First-principles data

Compound	Space group	System	Theory	Remark	Result	experiment
β-gallium monoselenide	-	-	PBE+D3(BJ)	-	lattice constant a 3.770 Å; lattice constant c 15.98 Å; density 5.019 g/cm³; mean distance to the nearest neighbour 2.460 Å; mean spacing of the layers 7.992 Å	a = 3.749, c = 15.907 Å, density = 5.03 g/cm³ (hexagonal)
copper indium selenide (CuInSe2)	R3m	(11-20)-oriented surface, 6.1 Å thick layer	r²SCAN	-	electron affinity 4.52 eV	CuInSe2 (chalcopyrite, I-42d): electron affinity = 4.58 eV (300 K)
HfZrCN	P4/mmm	neutral nitrogen self-interstitial, 32-atom supercell, elemental reference states	GGA-PBEsol	-	formation energy 2.89 eV	-
Sn2ZrPtS4Se4	-	ultrathin sheet	r²SCAN	-	lattice constant a 7.394 Å; lattice constant b 12.92 Å; height between the outermost atoms 3.295 Å	-
In3Ga2AlN6	Cm	-	HSE06@PBE	-	calculated widest gap near the Fermi level 1.742 eV; calculated gap between filled and empty levels 1.742 eV	-
GeSi2O6	C2	neutral antisite germanium on the silicon sublattice, periodic cell with 36 atoms	GGA-PBEsol	-	mean outward shift of the defect site's first shell of neighbours 0.113 Å; largest shift of a host atom 0.178 Å	-
tungsten sulfide selenide (WSeS)	Cm	-	r²SCAN+rVV10	doubtful: it includes the strain energy of another functional's geometry	energy of mixing from WS2 and WSe2 in the R3m structure -0.734 meV/atom	-
hexagonal zinc telluride	P63mc	neutral zinc self-interstitial, periodic cell with 36 atoms	GGA-PBE	-	calculated widest gap near the Fermi level 0.200 eV; calculated gap between filled and empty levels 0.200 eV	ZnTe (P63mc): band gap = 2.3 eV (nanostructure, micro-photoluminescence of single nanowires at room temperature)